The (101) surface of Sr3Pd2Cu in Pnma was studied in r2SCAN meta-GGA, where its workfunction equals 2.57 eV.
Within r2SCAN meta-GGA, the boron interstitial in Zr₅O₂N in C2/c is found to have a B–host binding energy for a single guest atom of 0.62 eV, a V(host + one B atom) − V(host) of 6.0 Å^3 and a change in the cell's net magnetic moment due to a single boron interstitial of 0.00 μ_B.
ZnIr in P-6m2 was studied in r2SCAN meta-GGA, where its ρ equals 15.46 g/cm^3, its decomposition energy (negative if stable) equals 20 meV/atom, its cohesive energy per atom equals 4.52 eV per atom and its D(EF) equals 0.37 per eV per atom.
Within r2SCAN meta-GGA, CdAg₂GeS₄ in Pc is found to have an elastic shear modulus of 16 GPa and a Young's modulus (Y) of 43 GPa.
Within DFT (PBEsol), the (120) RhYO₃ surface in Pnma is found to have a specific surface energy of 1.99 J/m².
Sn₇Ti₁₆HfO₄₈ in C2/m was studied in r²SCANh, where its calculated band-gap energy equals 3.39 eV.
Ti₂CdO₅ in Cmcm was studied in HSE06 hybrid DFT, where its calculated band-gap energy equals 4.23 eV.
Within r2SCAN meta-GGA, Tl3NbO4 in P63 is found to have an elastic shear modulus of 5 GPa and a Young's modulus (Y) of 11 GPa.
Rh₂Nb₄Te₁₃ in C2/m was studied in r²SCAN+rVV10, where its atomic volume equals 28.0 Å³ per atom.
thortveitite-type scandium disilicate was studied in r2SCAN meta-GGA, where its εs equals 9.8.
Within a learned potential, on slabs that it relaxed and DFT didn't, SnGaZnSb₃ in Imm2 is found to have an average surface energy of the equilibrium crystal shape from slabs relaxed with a machine-learned potential rather than DFT of 0.68 J/m², a surface area share of the dominant form in the equilibrium morphology (slabs relaxed by ML potential, not DFT) of 18 %, a flatness of the Wulff construction from slabs optimized with a machine-learned interatomic potential and not with DFT of 1.078, an equilibrium crystal shape (ECS) elongation from MLFF-relaxed slabs without DFT relaxation of 1 and an equilibrium morphology sphericity (slabs optimised by ML potential, not by DFT) of 0.98.
PdCrTe4 in P2/m was studied in r²SCAN+rVV10, where its enthalpy of formation equals -0.35 eV per atom.
Ta₂UO₇ in Imma was studied in r²SCAN+U, where its calculated Eg^dir equals 1.95 eV.
Nb₂ZrZnO₈ in C2/c was studied in r²SCAN+rVV10, where its atomic volume equals 11.1 Å³ per atom.
Ga₇ScAg₈O₁₆ in C2/m was studied in r²SCANh, where its calculated band gap including spin-orbit coupling equals 2.04 eV, its ρ equals 7.08 g/cm^3 and its decomposition energy (negative if stable) equals 12 meV/atom.
PmCu3 in P63/mmc was studied in r2SCAN meta-GGA (remark: 4f levels left out), where its calculated band-gap energy equals 0.00 eV.
Within HSE06 hybrid DFT, Ba3Ta2O8 in R-3m is found to have an enthalpy of formation of -3.06 eV per atom.
GaMg₂CuSe₄ in Pmn2₁ was studied in r²SCAN+rVV10, where its magnetic moment per atom equals 0.00 μB/atom.
Within r2SCAN meta-GGA, hexagonal lithium zinc antimonide (remark: another defect is cheaper) is found to have a minimum anti-site pair energy of 1.31 eV.
Sc₁₁Bi₁₂LuO₄₈ in C2 was studied in r²SCANh, where its calculated band-gap energy equals 2.49 eV.
Within vdW-DF3-opt2, Bi₂TeS₂ in R3m is found to have an enthalpy of formation of -0.35 eV per atom.
When Nb2Se (C2/m) is measured, the volume is 18.51 Å³/atom (diffraction). Within r2SCAN meta-GGA, Nb₂Se in C2/m is found to have an atomic volume of 18.8 Å³ per atom.
RhCoTi₂ in P4/mmm was studied in r2SCAN meta-GGA, where its magnetic moment per atom equals 0.00 μB/atom.
the (01-11) Ga₂Co₂Ge surface in P-3m1 (NSP calculation) was studied in r2SCAN meta-GGA, where its specific surface energy equals 1.39 J/m².
Be₂MgTe₃ in Cc was studied in r²SCAN+rVV10, where its ρ equals 4.56 g/cm^3, its decomposition energy (negative if stable) equals 44 meV/atom and its cohesive energy per atom equals 3.44 eV per atom.
MgTeO₄ in P2₁/c was studied in r2SCAN meta-GGA, where its self-trapping energy for holes equals 0.51 eV and its self-trapped hole level depth equals 1.65 eV.
Ir₇AlSr₂₄O₄₈ in P1 was studied in r2SCAN meta-GGA, where its calculated band-gap energy equals 0.00 eV.
Within r2SCAN meta-GGA, Pt2Mo-type Ni₂Mo in Immm is found to have a compression modulus of 257 GPa.
Zn2ScSbO6 in R3 was studied in HSE06 hybrid DFT, where its calculated Eg^dir equals 4.59 eV.
The (100) surface of CoTcAs2O6 in C2/c was studied in r²SCAN+U (remark: with the H2O split), where its H₂O adsorption energy at a metal or metalloid cation site equals -1.58 eV.
Within r²SCAN+rVV10, InSc₂Se in P6₃/mmc is found to have a ρ of 5.29 g/cm^3, a decomposition energy (negative if stable) of 68 meV/atom, a cohesive energy per atom of 4.60 eV per atom and a D(EF) of 0.60 per eV per atom.
Within r2SCAN meta-GGA, Al₁₆Ti₁₆Hf₁₅Y in P-3m1 is found to have a site magnetic moment (max.) of 0.54 μ_B, a Js of 0.00 T, a magnitude of the spin polarization at the Fermi level of 0.00 % and a min(E_non-FM) − EFM of -4 meV per magnetic atom.